- Ba2InBi5 in I4mm, No. 107, uniaxial strain ε = -2.4% along [110]: HSE06 hybrid DFT volume 33.9 Å³ per atom
- Ta8Co in I4/mmm, No. 139, under biaxial strain of -2% in the (001) plane: HSE06 hybrid DFT volume 16.8 Å³ per atom
- CoPt2Pd5 in I4/mmm, No. 139: MACE-MPA-0 (machine-learned potential) volume 15.0 Å³ per atom
- BSiPN4 in R3, No. 146: HSE06 hybrid DFT volume 11.6 Å³ per atom
- Hf3NbCN2 in Imm2, No. 44, uniaxial strain ε = -1% along [001]: SOGGA11 volume 13.2 Å³ per atom
- Nb4W2Mo3 in P-3m1, -1% biaxial strain in the (0001) plane: DFT (PBEsol) volume 16.1 Å³ per atom
- V3FeCo4 in I4/mmm, No. 139, pressure: 2.5 GPa: MACE-MPA-0 (machine-learned potential) volume 11.3 Å³ per atom
- Hg2Zn3SSe4 in R3m, No. 160: DFT-LDA volume 23.9 Å³ per atom
- ScGa2AlN4 in Pmm2, No. 25: r2SCAN meta-GGA volume 11.9 Å³ per atom
- ScPdSn2 in P4/nmm: r2SCAN meta-GGA volume 21.1 Å³ per atom
- CrNi5Cu2 in I4/mmm, No. 139: DFT (PBEsol) volume 10.7 Å³ per atom
- WTa3Co7Cu in P3m1, No. 156: PET-OMat-S (machine-learned potential) volume 12.6 Å³ per atom
- MoGe2 in P6222, No. 180: DFT (PBEsol) volume 14.8 Å³ per atom [measured: MoGe2 (Pnma): volume 15.65 Å³/atom (diffraction)]
- Tl2Te5 in C2/m, No. 12: r2SCAN meta-GGA volume 36.3 Å³ per atom
- FePd2Au in P4/mmm, No. 123, parallel magnetic moments: DFT-LDA volume 14.1 Å³ per atom
- Zr3TaSe8 in P2/m, No. 10: rVV10 volume 25.7 Å³ per atom
- Cu6AuSn in P-6m2, No. 187: GAM volume 14.5 Å³ per atom
- SrMg2Rh4Si4 in I-42m, No. 121, pressure: 5 GPa: DFT (PBEsol) volume 16.9 Å³ per atom
- Co6Pd2Sn3Sb in Pmm2: DFT (PBEsol) volume 15.7 Å³ per atom
- CdI2-type HfSe2: rev-vdW-DF2 volume 24.8 Å³ per atom
- Ta3WAl12 in Immm, No. 71, under biaxial strain of +3% in the (001) plane: EAM (force field) volume 17.5 Å³ per atom
- Ir4AgCu in Amm2: MACE-MPA-0 (machine-learned potential) volume 14.6 Å³ per atom
- CaRhAs in P213, No. 198: DFT-LDA volume 20.5 Å³ per atom
- Ba5Bi2O2 in P4/mmm, No. 123: SCAN volume 34.2 Å³ per atom